Pt2Ge in P6_3/mmc | DFT-LDA (remark: doubtful: it includes the strain energy of another functional's geometry) | ΔEf -0.22 eV/atom
HfWO5 in Pm, (001) biaxial strain, ε = -2% | DFT (PBEsol) | lattice parameter a 3.798 Å | b-axis lattice constant 3.719 Å | c 6.600 Å | calculated density 7.954 g cm⁻³ | average nearest-neighbor distance ⟨dNN⟩ 1.887 Å | shortest O–neighbor distance in the first coordination shell 1.787 Å
HfSnS2Se2 in P3m1 | DFT (PBE) | effective mass of electrons 0.42 m0
BaMg2 in P63/mmc | DFT (PBE) | volume 33.9 A^3/atom [observed: volume = 34.16 Å³/atom (diffraction)]
double perovskite barium iron molybdenum oxide | DFT (PBE) | magnetization M 0.40 μB per atom [observed: saturation moment per atom = 0.36 μB (powder, SQUID magnetometry)]
ZrBeSi in P6_3/mmc, (11-20) biaxial strain, ε = -2% | DFT (PBEsol) (remark: without LO-TO splitting) | ω_max(Γ) 716 1/cm
Ba2YTaO6 (barium yttrium tantalate) in Fm-3m | DFT (PBEsol) | lattice parameter a 8.414 Å | calculated density 7.141 g cm⁻³ | average nearest-neighbor distance ⟨dNN⟩ 2.211 Å [observed: a = 8.42 Å (laboratory powder X-ray diffraction)]
B2 AlNi in Pm-3m | SCAN | DOS near EF (about ±0.2 eV) 0.403 states/eV per atom | Fermi velocity averaged over the Fermi surface 7.483 10⁵ m/s